Relaxed structures from a DFT study of Ir on Pb's site in PbSe (Fm-3m)

They can include metastable forms and reference structures, such as a clean host or a free molecule. Learned potentials proposed many of the starting structures, and made any amorphous part.

A periodic cell (IrPb26Se27, charge +1), relaxed in r2SCAN+rVV10 with forces of up to 0.14 eV/Å left:
54
Lattice="9.2109 0 -9.2109 0 9.2109 -9.2109 9.2109 9.2109 0" pbc="T T T"
Ir 9.211 9.209 -18.417
Se 9.251 9.21 -15.832
Pb 6.175 9.207 -15.384
Pb 15.362 12.299 -15.356
Se 15.379 15.361 -15.395
Se 12.298 12.272 -15.345
Pb 12.304 15.352 -15.339
Se 9.19 6.163 -12.261
Pb 3.054 9.211 -12.258
Se 6.136 9.205 -12.288
Pb 9.222 9.219 -12.324
Se 9.191 12.244 -12.264
Pb 12.283 12.296 -12.279
Se 15.34 12.258 -12.303
Pb 15.349 15.342 -12.29
Se 12.242 15.364 -12.262
Pb 9.207 3.051 -12.226
Se 12.225 9.206 -12.244
Pb 9.205 15.374 -12.235
Se 15.822 9.196 -9.259
Se 9.215 2.555 -9.223
Pb 6.206 3.046 -9.226
Pb 12.226 3.053 -9.205
Pb 3.034 6.166 -9.197
Se 6.17 6.161 -9.238
Pb 9.224 6.202 -9.202
Se 12.239 6.171 -9.205
Se 2.602 9.21 -9.192
Pb 6.107 9.217 -9.207
Se 9.214 9.23 -9.212
Pb 12.327 9.218 -9.217
Se 6.167 12.241 -9.235
Se 12.257 12.249 -9.196
Pb 9.214 12.316 -9.214
Pb 6.194 15.374 -9.223
Se 9.202 15.839 -9.232
Se 6.169 3.048 -6.177
Pb 9.229 3.05 -6.207
Pb 0.022 6.17 -6.184
Se 9.224 6.169 -6.186
Se 6.191 9.209 -6.195
Se 12.282 9.217 -6.153
Se 9.231 12.253 -6.17
Pb 3.088 3.082 -6.13
Pb 6.154 6.125 -6.14
Se 3.08 6.152 -6.139
Pb 3.069 9.212 -6.15
Pb 9.207 9.22 -6.082
Se 3.041 3.048 -3.051
Pb 6.13 3.075 -3.085
Pb 3.077 6.124 -3.066
Se 6.124 6.141 -3.096
Pb 6.146 9.203 -3.067
Se 9.175 9.2 -2.596

A periodic cell (IrPb26Se27, charge +3, atomic moments summing to 1.5 μB), relaxed in r2SCAN+rVV10 with forces of up to 0.15 eV/Å left:
54
Lattice="9.2109 0 -9.2109 0 9.2109 -9.2109 9.2109 9.2109 0" pbc="T T T"
Se 9.2 9.209 -15.859
Se 15.385 15.375 -15.394
Se 12.292 12.264 -15.348
Pb 15.346 12.31 -15.349
Pb 12.307 15.323 -15.334
Pb 9.206 3.055 -12.256
Se 9.189 6.158 -12.261
Se 6.152 9.203 -12.279
Pb 9.248 9.213 -12.302
Se 12.28 9.212 -12.284
Se 15.35 12.249 -12.289
Se 9.197 12.251 -12.258
Pb 12.291 12.306 -12.297
Pb 15.348 15.315 -12.292
Se 12.247 15.37 -12.257
Pb 9.224 15.376 -12.236
Se 9.208 2.557 -9.215
Pb 12.236 3.046 -9.225
Pb 6.169 3.057 -9.221
Se 6.168 6.158 -9.24
Pb 9.221 6.159 -9.205
Se 12.252 6.17 -9.203
Se 2.587 9.209 -9.218
Pb 6.117 9.211 -9.188
Se 9.211 9.213 -9.212
Pb 12.304 9.216 -9.247
Se 15.852 9.208 -9.204
Se 6.171 12.25 -9.233
Pb 9.211 12.274 -9.219
Se 12.258 12.265 -9.194
Pb 6.189 15.373 -9.205
Pb 12.261 15.366 -9.209
Se 9.211 15.867 -9.213
Se 6.177 3.046 -6.178
Pb 9.206 3.049 -6.192
Pb 0.012 6.153 -6.165
Se 9.227 6.174 -6.177
Pb 3.047 9.208 -6.166
Se 6.149 9.211 -6.154
Se 12.273 9.22 -6.158
Se 9.236 12.261 -6.17
Pb 3.082 3.107 -6.141
Pb 6.139 6.113 -6.132
Se 3.073 6.17 -6.146
Pb 9.189 9.214 -6.122
Pb 15.342 9.21 -6.135
Pb 6.125 3.102 -3.095
Pb 3.087 6.12 -3.082
Se 6.131 6.157 -3.086
Pb 12.29 9.209 -3.081
Se 3.041 3.049 -3.043
Pb 6.164 9.213 -3.047
Se 9.213 9.207 -2.587
Ir 9.22 9.214 -0.016

A periodic cell (IrPb26Se27, charge -1), relaxed in r2SCAN+rVV10 with forces of up to 0.15 eV/Å left:
54
Lattice="9.2109 0 -9.2109 0 9.2109 -9.2109 9.2109 9.2109 0" pbc="T T T"
Pb 9.224 6.182 -15.365
Se 12.218 12.297 -15.384
Pb 12.309 15.346 -15.369
Se 15.301 15.363 -15.407
Pb 12.184 9.192 -15.296
Pb 9.223 12.232 -15.342
Se 9.178 9.211 -15.236
Se 12.309 15.194 -12.421
Se 9.185 6 -12.339
Se 12.336 9.137 -12.3
Se 6.165 9.167 -12.306
Pb 9.147 9.165 -12.319
Se 9.174 12.2 -12.286
Pb 12.319 12.202 -12.284
Se 15.322 12.245 -12.328
Pb 9.243 15.282 -12.283
Pb 15.398 15.309 -12.301
Pb 6.151 12.229 -12.248
Pb 12.142 18.221 -12.171
Pb 9.25 2.969 -12.113
Ir 10.519 17.573 -9.788
Se 6.094 6.216 -9.276
Se 12.226 6.249 -9.293
Pb 6.197 9.267 -9.264
Se 12.21 12.314 -9.27
Se 6.093 12.382 -9.256
Pb 12.277 15.359 -9.305
Se 9.101 15.596 -9.309
Pb 6.209 3.075 -9.199
Se 9.171 3.224 -9.198
Pb 12.273 3.27 -9.18
Pb 9.198 6.142 -9.208
Pb 15.359 6.294 -9.239
Pb 12.326 9.286 -9.189
Se 15.291 9.293 -9.241
Pb 9.242 12.352 -9.158
Se 3.192 9.573 -9.061
Se 9.175 9.39 -9.008
Se 6.081 3.092 -6.186
Se 3.004 6.139 -6.213
Pb 6.14 6.166 -6.161
Se 9.148 6.157 -6.18
Se 6.089 9.225 -6.156
Se 12.258 9.208 -6.181
Pb 15.328 9.226 -6.222
Pb 3.06 3.049 -6.097
Pb 9.193 9.227 -6.139
Pb 6.164 12.264 -6.138
Se 9.155 12.323 -6.131
Se 3.024 2.995 -3.088
Pb 3.088 6.07 -3.114
Se 6.096 6.084 -3.139
Pb 6.105 9.152 -3.064
Se 9.186 9.006 -2.541

A periodic cell (IrPb26Se27, charge -1, atomic moments summing to 1.5 μB), relaxed in r2SCAN+rVV10 with forces of up to 0.16 eV/Å left:
54
Lattice="9.2109 0 -9.2109 0 9.2109 -9.2109 9.2109 9.2109 0" pbc="T T T"
Pb 12.22 12.234 -18.227
Ir 9.991 10.269 -17.624
Se 9.195 9.128 -15.584
Pb 9.409 12.237 -15.413
Se 15.329 15.357 -15.394
Pb 12.321 9.309 -15.313
Se 12.378 12.393 -15.254
Pb 12.366 15.426 -15.271
Se 9.168 6.089 -12.394
Se 6.077 9.19 -12.34
Pb 9.232 9.202 -12.288
Se 12.246 9.219 -12.298
Se 9.194 12.239 -12.317
Se 15.326 12.252 -12.303
Se 12.237 15.36 -12.302
Pb 6.215 6.131 -12.213
Pb 12.326 6.155 -12.196
Pb 6.199 12.269 -12.226
Pb 12.337 12.292 -12.186
Pb 9.275 15.361 -12.215
Se 9.025 3.035 -9.404
Se 9.047 9.114 -9.369
Se 6.028 6.088 -9.253
Se 9.126 15.254 -9.296
Pb 9.23 6.149 -9.194
Se 12.177 6.134 -9.225
Se 2.824 9.139 -9.225
Pb 6.131 9.201 -9.191
Pb 12.295 9.191 -9.174
Se 15.213 9.169 -9.232
Se 6.105 12.236 -9.228
Pb 9.187 12.313 -9.237
Se 12.22 12.287 -9.201
Pb 3.021 6.111 -9.13
Pb 15.296 12.215 -9.145
Pb 6.209 15.355 -9.148
Pb 6.184 0.02 -6.166
Se 6.151 3.062 -6.159
Se 9.196 6.131 -6.243
Se 3.047 6.165 -6.162
Se 6.121 9.215 -6.173
Se 9.222 12.283 -6.205
Pb 9.293 15.315 -6.19
Pb 3.154 3.111 -6.061
Pb 6.227 6.152 -6.097
Pb 9.247 9.191 -6.127
Se 12.277 9.253 -6.14
Pb 6.239 12.289 -6.09
Se 9.188 9.172 -3.206
Se 3.05 3.065 -3.06
Se 6.09 6.119 -3.115
Pb 9.28 12.219 -3.133
Pb 3.047 0.022 -3.03
Pb 6.246 9.207 -2.971

A periodic cell (IrPb26Se27, charge -3), relaxed in r2SCAN+rVV10:
54
Lattice="9.2109 0 -9.2109 0 9.2109 -9.2109 9.2109 9.2109 0" pbc="T T T"
Pb 12.217 9.176 -15.374
Se 12.264 12.276 -15.387
Pb 9.217 6.22 -15.339
Pb 9.201 12.27 -15.349
Se 15.337 15.338 -15.325
Se 9.184 9.251 -15.248
Se 12.43 15.202 -12.424
Pb 6.218 6.132 -12.274
Se 9.254 6.1 -12.293
Se 6.208 9.211 -12.277
Pb 9.2 9.235 -12.281
Se 12.34 9.167 -12.342
Pb 12.289 12.213 -12.291
Se 15.385 12.284 -12.267
Pb 9.255 3.066 -12.177
Pb 15.367 9.182 -12.213
Pb 6.176 12.264 -12.243
Se 9.252 12.259 -12.243
Pb 9.358 15.513 -12.122
Pb 12.137 18.274 -12.143
Ir 10.189 17.521 -10.209
Pb 12.112 15.509 -9.373
Pb 12.176 3.05 -9.251
Se 12.242 12.249 -9.254
Pb 6.143 3.056 -9.193
Se 9.158 3.163 -9.16
Se 6.163 6.14 -9.187
Pb 9.172 6.125 -9.178
Se 12.298 6.084 -9.248
Pb 15.34 6.217 -9.214
Pb 6.107 9.225 -9.228
Pb 12.276 9.225 -9.207
Se 15.238 9.243 -9.182
Se 6.091 12.322 -9.191
Pb 9.192 12.355 -9.184
Se 3.02 9.27 -9.122
Se 9.075 9.348 -9.082
Se 9.111 15.494 -9.11
Pb 6.157 0.011 -6.156
Se 3.067 6.106 -6.169
Se 9.198 6.15 -6.164
Pb 12.27 6.128 -6.222
Se 12.279 9.201 -6.21
Pb 12.25 12.257 -6.173
Se 6.112 3.095 -6.114
Pb 6.145 6.177 -6.144
Se 6.102 9.224 -6.1
Pb 9.229 9.234 -6.117
Pb 6.141 12.267 -6.137
Se 9.188 12.33 -6.093
Se 3.111 3.036 -3.11
Pb 3.112 6.115 -3.113
Se 6.175 6.117 -3.053
Se 9.12 9.281 -3.035

A periodic cell (IrPb26Se27, charge -2, atomic moments summing to 0.8 μB), relaxed in r2SCAN+rVV10 with forces of up to 0.13 eV/Å left:
54
Lattice="9.2109 0 -9.2109 0 9.2109 -9.2109 9.2109 9.2109 0" pbc="T T T"
Pb 12.205 9.177 -15.353
Se 12.228 12.274 -15.405
Se 15.307 15.353 -15.39
Pb 9.243 6.202 -15.35
Pb 9.235 12.249 -15.328
Se 9.167 9.229 -15.246
Se 12.358 15.186 -12.461
Pb 6.226 6.121 -12.267
Se 9.206 6.055 -12.326
Se 12.323 9.142 -12.348
Se 6.176 9.19 -12.307
Pb 9.181 9.193 -12.296
Se 9.202 12.238 -12.28
Pb 12.331 12.184 -12.278
Se 15.348 12.256 -12.322
Pb 6.18 12.252 -12.229
Pb 9.36 15.389 -12.174
Pb 12.157 18.224 -12.164
Pb 9.269 3.005 -12.137
Ir 10.405 17.512 -9.937
Se 6.139 6.191 -9.251
Se 12.242 6.176 -9.311
Se 12.207 12.269 -9.282
Pb 12.235 15.414 -9.318
Pb 6.197 3.077 -9.186
Se 9.156 3.2 -9.194
Pb 12.254 3.169 -9.207
Pb 9.207 6.145 -9.172
Pb 15.34 6.258 -9.219
Pb 6.187 9.254 -9.243
Pb 12.304 9.252 -9.214
Se 15.269 9.279 -9.227
Pb 9.236 12.337 -9.154
Se 6.081 12.356 -9.241
Se 9.056 15.513 -9.232
Se 3.146 9.443 -9.122
Se 9.139 9.359 -9.047
Se 6.084 3.088 -6.166
Se 3.017 6.12 -6.23
Se 9.156 6.147 -6.165
Pb 12.315 6.125 -6.192
Se 12.255 9.197 -6.213
Pb 15.367 9.221 -6.189
Pb 6.164 6.174 -6.131
Se 6.084 9.225 -6.141
Pb 9.229 9.218 -6.098
Pb 6.173 12.272 -6.13
Se 9.157 12.318 -6.127
Pb 12.282 12.254 -6.131
Se 3.053 3.002 -3.124
Pb 3.125 6.083 -3.107
Se 6.123 6.097 -3.121
Pb 6.152 9.162 -3.032
Se 9.16 9.136 -2.806

A periodic cell (IrPb26Se27, atomic moments summing to 0.8 μB), relaxed in r2SCAN+rVV10 with forces of up to 0.14 eV/Å left:
54
Lattice="9.2109 0 -9.2109 0 9.2109 -9.2109 9.2109 9.2109 0" pbc="T T T"
Se 12.21 12.276 -15.393
Pb 12.315 15.323 -15.352
Se 15.288 15.365 -15.415
Pb 9.223 6.165 -15.33
Pb 12.213 9.161 -15.253
Pb 9.225 12.222 -15.337
Se 9.18 9.205 -15.245
Se 12.266 15.204 -12.406
Se 9.163 5.991 -12.347
Se 12.315 9.118 -12.305
Se 6.13 9.168 -12.289
Pb 9.141 9.17 -12.331
Pb 15.304 9.173 -12.258
Se 9.147 12.181 -12.294
Pb 12.319 12.212 -12.285
Se 15.294 12.253 -12.331
Pb 9.211 15.237 -12.32
Pb 15.387 15.321 -12.301
Pb 12.206 18.274 -12.29
Pb 6.154 12.239 -12.243
Pb 9.253 2.989 -12.123
Ir 10.609 17.549 -9.833
Se 6.058 6.228 -9.282
Se 12.214 6.271 -9.303
Se 12.201 12.313 -9.264
Se 6.08 12.374 -9.27
Se 9.125 15.657 -9.341
Pb 6.231 3.082 -9.188
Se 9.169 3.239 -9.213
Pb 12.292 3.309 -9.176
Pb 9.206 6.14 -9.196
Pb 15.352 6.303 -9.228
Pb 6.225 9.28 -9.232
Pb 12.342 9.285 -9.179
Se 15.288 9.287 -9.243
Pb 12.325 15.287 -9.242
Se 3.179 9.594 -9.054
Pb 9.233 12.36 -9.133
Se 9.168 9.418 -9.029
Se 6.075 3.084 -6.198
Se 2.992 6.127 -6.215
Se 9.143 6.159 -6.192
Se 6.086 9.215 -6.161
Se 12.244 9.198 -6.191
Pb 15.356 9.224 -6.208
Pb 3.081 3.04 -6.082
Pb 6.16 6.161 -6.144
Pb 9.189 9.233 -6.146
Pb 6.169 12.271 -6.123
Se 9.156 12.312 -6.147
Se 2.999 2.975 -3.085
Pb 3.084 6.065 -3.103
Se 6.068 6.102 -3.132
Se 9.218 8.987 -2.526

A periodic cell (IrPb26Se27, atomic moments summing to 2.3 μB), relaxed in r2SCAN+rVV10 with forces of up to 0.13 eV/Å left:
54
Lattice="9.2109 0 -9.2109 0 9.2109 -9.2109 9.2109 9.2109 0" pbc="T T T"
Pb 6.223 9.225 -15.387
Pb 9.241 12.218 -15.352
Se 12.235 12.282 -15.389
Pb 12.312 15.325 -15.362
Se 15.32 15.368 -15.38
Pb 9.236 6.185 -15.33
Se 9.19 9.213 -15.271
Pb 12.262 9.183 -15.292
Se 12.286 15.258 -12.375
Pb 6.177 6.124 -12.268
Se 9.192 6.085 -12.31
Se 12.289 9.15 -12.308
Se 6.131 9.191 -12.292
Pb 9.18 9.192 -12.338
Se 9.175 12.246 -12.288
Pb 12.331 12.237 -12.277
Se 15.319 12.271 -12.307
Pb 9.262 15.252 -12.317
Pb 12.303 18.322 -12.327
Pb 15.332 9.205 -12.216
Pb 6.167 12.273 -12.223
Pb 9.248 3.052 -12.149
Ir 10.203 17.675 -9.969
Se 12.235 6.171 -9.28
Se 12.207 12.288 -9.253
Pb 12.282 15.303 -9.268
Pb 6.226 3.068 -9.168
Se 9.163 3.193 -9.207
Pb 12.259 3.181 -9.187
Pb 9.196 6.09 -9.177
Se 6.084 6.18 -9.245
Pb 15.347 6.247 -9.193
Pb 12.348 9.243 -9.176
Pb 6.184 9.259 -9.193
Se 15.268 9.255 -9.216
Se 6.063 12.34 -9.235
Se 9.143 15.576 -9.246
Se 9.12 9.348 -9.095
Se 2.996 9.38 -9.125
Pb 9.215 12.303 -9.132
Se 6.094 3.086 -6.168
Se 3.025 6.139 -6.218
Se 9.168 6.143 -6.156
Se 12.249 9.202 -6.166
Pb 3.093 3.059 -6.104
Pb 6.163 6.165 -6.128
Se 6.088 9.222 -6.133
Pb 9.225 9.228 -6.124
Pb 6.179 12.275 -6.109
Se 9.17 12.317 -6.132
Se 3.024 2.996 -3.095
Pb 3.113 6.078 -3.103
Se 6.127 6.133 -3.1
Se 9.171 9.17 -2.858

A periodic cell (IrPb26Se27, charge +2, atomic moments summing to 0.8 μB), relaxed in r2SCAN+rVV10 with forces of up to 0.11 eV/Å left:
54
Lattice="9.2109 0 -9.2109 0 9.2109 -9.2109 9.2109 9.2109 0" pbc="T T T"
Se 9.221 9.22 -15.85
Se 12.294 12.28 -15.35
Pb 15.357 12.312 -15.355
Se 15.367 15.381 -15.396
Pb 12.298 15.341 -15.343
Se 9.19 6.179 -12.265
Se 6.144 9.206 -12.287
Pb 9.239 9.224 -12.317
Se 12.258 9.216 -12.272
Pb 15.377 9.227 -12.265
Se 9.196 12.252 -12.263
Pb 12.29 12.313 -12.287
Se 15.346 12.255 -12.299
Pb 15.355 15.337 -12.287
Se 12.247 15.38 -12.275
Pb 9.216 3.07 -12.245
Pb 9.223 15.376 -12.229
Se 9.205 2.575 -9.225
Pb 6.185 3.071 -9.217
Pb 12.242 3.064 -9.213
Pb 9.229 6.141 -9.199
Se 6.168 6.179 -9.242
Se 12.252 6.187 -9.21
Se 2.584 9.219 -9.212
Pb 6.111 9.223 -9.192
Se 9.215 9.217 -9.214
Pb 12.318 9.218 -9.233
Se 15.84 9.222 -9.233
Se 6.168 12.251 -9.235
Pb 9.215 12.286 -9.214
Se 12.245 12.26 -9.205
Pb 6.203 15.375 -9.212
Pb 12.251 15.371 -9.208
Se 9.215 15.864 -9.219
Se 6.169 3.055 -6.172
Pb 9.22 3.066 -6.19
Se 9.221 6.186 -6.18
Pb 3.054 9.214 -6.165
Se 6.16 9.217 -6.172
Se 12.276 9.227 -6.16
Se 9.226 12.258 -6.183
Pb 9.228 15.371 -6.18
Pb 6.148 0.01 -6.147
Pb 3.087 3.1 -6.134
Pb 6.154 6.123 -6.137
Se 3.074 6.177 -6.149
Pb 9.197 9.214 -6.103
Pb 3.078 0.009 -3.073
Se 3.049 3.054 -3.053
Pb 6.142 3.099 -3.079
Pb 3.088 6.124 -3.07
Se 6.123 6.155 -3.099
Se 9.201 9.221 -2.595
Ir 9.21 9.216 -0.011

A periodic cell (IrPb26Se27, charge -1), relaxed in r2SCAN+rVV10 with forces of up to 0.15 eV/Å left:
54
Lattice="9.2109 0 -9.2109 0 9.2109 -9.2109 9.2109 9.2109 0" pbc="T T T"
Pb 12.198 12.18 -18.217
Se 9.338 9.156 -15.815
Pb 6.308 9.229 -15.372
Pb 9.423 12.176 -15.439
Se 15.35 15.326 -15.382
Pb 12.384 15.385 -15.254
Se 12.391 12.317 -15.241
Se 9.179 6.108 -12.404
Se 6.068 9.184 -12.349
Pb 9.246 9.22 -12.277
Se 12.229 9.178 -12.259
Se 15.313 12.241 -12.317
Se 9.175 12.259 -12.29
Se 12.245 15.331 -12.28
Pb 6.22 6.137 -12.207
Pb 12.316 6.125 -12.171
Pb 6.189 12.271 -12.232
Pb 12.328 12.284 -12.196
Pb 9.279 15.337 -12.227
Pb 3.056 9.232 -12.122
Se 8.89 3.266 -9.527
Se 9.02 9.202 -9.399
Pb 9.161 12.364 -9.259
Se 9.117 15.307 -9.302
Se 6.015 6.11 -9.24
Se 12.181 6.106 -9.2
Pb 9.231 6.222 -9.188
Pb 6.144 9.218 -9.18
Se 15.213 9.164 -9.215
Pb 15.207 12.221 -9.162
Se 6.132 12.256 -9.244
Se 12.203 12.293 -9.172
Se 2.617 9.16 -9.085
Pb 12.321 9.168 -9.127
Pb 6.194 15.332 -9.142
Pb 12.193 15.327 -9.107
Ir 9.838 1.338 -8.589
Se 6.178 3.03 -6.178
Se 9.22 6.101 -6.233
Se 6.16 9.176 -6.188
Se 9.244 12.292 -6.214
Pb 9.317 15.328 -6.225
Se 3.077 6.096 -6.13
Pb 6.253 6.125 -6.108
Pb 9.299 9.173 -6.099
Se 12.316 9.193 -6.104
Pb 6.229 12.284 -6.098
Pb 3.167 3.052 -6.046
Pb 3.185 9.194 -6.027
Se 9.205 9.165 -3.207
Pb 9.268 12.222 -3.211
Se 6.098 6.125 -3.108
Se 3.029 3.034 -3.032
Pb 6.279 9.196 -2.94

A periodic cell (IrPb26Se27, charge -2, atomic moments summing to 0.8 μB), relaxed in r2SCAN+rVV10 with forces of up to 0.15 eV/Å left:
54
Lattice="9.2109 0 -9.2109 0 9.2109 -9.2109 9.2109 9.2109 0" pbc="T T T"
Pb 15.371 15.37 -18.366
Pb 9.205 6.159 -15.313
Se 9.174 9.149 -15.285
Pb 6.181 9.2 -15.326
Pb 12.213 9.254 -15.318
Pb 9.223 12.181 -15.309
Se 12.268 12.324 -15.348
Se 15.301 15.32 -15.316
Se 6.174 9.206 -12.258
Pb 9.176 9.163 -12.302
Se 12.281 9.262 -12.307
Se 9.228 12.245 -12.277
Pb 12.31 12.319 -12.264
Se 12.262 15.394 -12.284
Pb 6.165 6.143 -12.207
Se 9.198 6.151 -12.248
Pb 12.28 6.214 -12.245
Pb 15.289 9.221 -12.181
Pb 6.194 12.277 -12.244
Se 15.355 12.286 -12.243
Pb 9.227 15.236 -12.17
Pb 12.226 3.056 -9.232
Se 6.05 6.085 -9.182
Pb 9.181 6.064 -9.178
Se 12.198 6.164 -9.214
Se 9.001 9.03 -9.152
Pb 6.061 9.187 -9.195
Pb 12.268 9.226 -9.154
Se 15.203 9.181 -9.167
Pb 15.382 12.202 -9.174
Se 6.102 12.261 -9.178
Pb 9.202 12.281 -9.164
Se 12.267 12.346 -9.214
Se 9.133 15.21 -9.178
Pb 12.179 15.411 -9.19
Se 9.212 2.816 -9.099
Se 2.794 9.29 -9.125
Pb 3.072 3.101 -6.164
Pb 9.214 9.191 -6.184
Se 12.252 9.229 -6.166
Se 9.188 12.248 -6.161
Se 6.103 3.065 -6.109
Se 3.031 6.149 -6.149
Se 9.174 6.066 -6.127
Pb 6.154 6.155 -6.094
Pb 12.256 6.181 -6.095
Se 6.075 9.191 -6.09
Pb 6.16 12.246 -6.089
Se 9.023 8.965 -3.182
Se 3.175 3.213 -3.148
Se 6.109 6.129 -3.039
Pb 2.933 0.163 -2.913
Pb 0.132 2.946 -2.932
Ir 0.701 0.754 -1.195

A periodic cell (IrPb26Se27, charge -2, atomic moments summing to 0.8 μB), relaxed in r2SCAN+rVV10 with forces of up to 0.17 eV/Å left:
54
Lattice="9.2109 0 -9.2109 0 9.2109 -9.2109 9.2109 9.2109 0" pbc="T T T"
Se 12.262 12.273 -15.371
Pb 9.22 6.221 -15.346
Se 9.186 9.242 -15.252
Pb 12.215 9.19 -15.344
Se 15.339 15.338 -15.328
Se 12.406 15.194 -12.4
Pb 6.214 6.13 -12.284
Se 9.258 6.108 -12.294
Se 12.321 9.143 -12.319
Se 6.186 9.198 -12.276
Pb 9.187 9.238 -12.293
Pb 12.293 12.198 -12.293
Se 15.367 12.278 -12.262
Pb 9.235 3.098 -12.19
Pb 15.329 9.197 -12.209
Pb 6.162 12.272 -12.244
Se 9.236 12.262 -12.244
Pb 9.346 15.455 -12.157
Pb 12.198 18.259 -12.196
Ir 10.153 17.639 -10.222
Pb 12.161 15.452 -9.354
Pb 6.15 3.052 -9.194
Pb 12.19 3.074 -9.237
Se 9.177 3.185 -9.176
Se 6.154 6.143 -9.188
Pb 9.179 6.124 -9.184
Se 12.307 6.098 -9.247
Pb 15.353 6.219 -9.219
Pb 6.119 9.216 -9.217
Pb 12.287 9.231 -9.185
Se 15.242 9.238 -9.182
Se 6.095 12.324 -9.192
Pb 9.188 12.322 -9.184
Se 12.243 12.263 -9.237
Se 9.186 15.563 -9.152
Se 3.001 9.239 -9.101
Se 9.08 9.36 -9.097
Pb 6.166 0.009 -6.162
Se 3.065 6.105 -6.17
Pb 12.279 6.127 -6.216
Se 12.276 9.192 -6.181
Pb 12.25 12.266 -6.157
Se 6.118 3.092 -6.116
Pb 9.2 3.053 -6.146
Se 9.199 6.147 -6.148
Pb 6.141 6.179 -6.139
Se 6.102 9.223 -6.098
Pb 9.22 9.225 -6.14
Pb 6.143 12.269 -6.139
Se 9.195 12.327 -6.098
Se 3.083 3.004 -3.086
Pb 3.118 6.095 -3.117
Se 6.181 6.116 -3.052
Se 9.088 9.28 -3.049

A periodic cell (IrPb26Se27, charge -3), relaxed in r2SCAN+rVV10 with forces of up to 0.17 eV/Å left:
54
Lattice="9.2109 0 -9.2109 0 9.2109 -9.2109 9.2109 9.2109 0" pbc="T T T"
Ir 17.066 17.013 -17.99
Pb 18.163 15.619 -15.654
Pb 15.628 18.15 -15.638
Se 12.33 12.316 -15.3
Se 9.32 9.333 -15.186
Se 15.272 15.207 -15.105
Pb 12.183 6.19 -12.34
Pb 9.173 9.229 -12.26
Se 12.362 9.259 -12.258
Pb 6.13 12.202 -12.333
Pb 12.229 12.289 -12.308
Pb 18.379 12.267 -12.291
Se 9.247 6.161 -12.24
Se 6.174 9.188 -12.231
Se 9.272 12.335 -12.233
Se 15.402 12.259 -12.2
Pb 15.298 15.317 -12.246
Se 12.321 15.385 -12.219
Pb 9.195 6.135 -9.259
Se 15.365 9.456 -9.287
Se 9.478 15.285 -9.301
Se 9.314 3.122 -9.168
Pb 12.211 3.089 -9.237
Pb 6.213 3.152 -9.202
Pb 3.13 6.294 -9.228
Pb 6.153 9.198 -9.233
Se 3.17 9.325 -9.17
Se 9.316 9.275 -9.169
Pb 12.274 9.276 -9.18
Pb 9.212 12.26 -9.217
Se 12.393 12.399 -9.167
Se 6.199 6.164 -9.083
Se 12.192 6.274 -9.134
Se 6.294 12.165 -9.124
Pb 9.168 3.101 -6.213
Pb 3.072 9.237 -6.195
Pb 12.231 12.303 -6.199
Se 6.187 3.044 -6.071
Pb 6.087 6.093 -6.129
Se 9.251 6.145 -6.074
Se 3.096 6.168 -6.08
Pb 12.189 6.194 -6.148
Se 6.144 9.194 -6.052
Pb 9.263 9.261 -6.084
Se 12.318 9.256 -6.08
Pb 6.137 12.185 -6.144
Se 9.25 12.32 -6.089
Pb 9.131 6.232 -3.07
Se 9.266 9.268 -3.054
Se 3.134 3.118 -3.023
Se 6.159 6.088 -3.026
Pb 6.194 9.142 -3.047
Pb 12.223 9.238 -3.048
Pb 5.994 5.964 -0.028

A periodic cell (IrPb26Se27, charge -3), relaxed in r2SCAN+rVV10:
54
Lattice="9.2109 0 -9.2109 0 9.2109 -9.2109 9.2109 9.2109 0" pbc="T T T"
Ir 8.31 9.009 -17.012
Pb 18.238 15.447 -15.555
Se 12.318 12.295 -15.403
Pb 15.392 18.383 -15.381
Se 15.29 15.285 -15.259
Se 9.696 8.983 -14.981
Pb 12.172 6.226 -12.412
Pb 12.17 12.285 -12.443
Se 12.405 9.279 -12.306
Se 12.337 15.414 -12.289
Pb 15.304 15.367 -12.302
Se 9.238 6.222 -12.185
Se 6.209 9.263 -12.223
Se 15.376 12.342 -12.237
Se 9.234 12.386 -12.249
Pb 9.174 9.281 -12.118
Se 9.325 3.307 -9.381
Pb 15.373 6.255 -9.257
Se 3.229 9.297 -9.283
Se 15.534 9.293 -9.283
Pb 15.342 12.275 -9.294
Pb 9.208 12.429 -9.278
Se 12.403 12.373 -9.257
Pb 12.103 15.515 -9.278
Se 6.196 6.204 -9.172
Pb 9.179 6.184 -9.223
Se 12.38 6.218 -9.24
Pb 6.154 9.261 -9.238
Pb 12.323 9.301 -9.21
Se 6.256 12.387 -9.176
Se 9.214 16.052 -9.154
Se 9.382 9.48 -9.148
Pb 8.88 2.389 -6.691
Pb 3.278 9.223 -6.296
Pb 12.194 12.287 -6.259
Se 3.162 6.135 -6.17
Pb 6.146 6.117 -6.206
Pb 12.15 6.126 -6.241
Se 12.228 9.211 -6.155
Pb 6.09 12.262 -6.216
Se 9.23 12.329 -6.152
Se 6.052 3.113 -6.068
Se 9.235 6.152 -6.055
Se 6.239 9.195 -6.082
Pb 9.253 9.199 -6.096
Pb 9.166 12.281 -3.178
Pb 6.125 3.098 -3.135
Se 3.13 3.16 -3.096
Pb 9.149 6.215 -3.12
Pb 6.228 9.225 -3.083
Se 9.284 9.292 -3.066
Pb 12.196 9.26 -3.123
Se 6.166 6.176 -3.015
Pb 3.011 3.126 -0.114
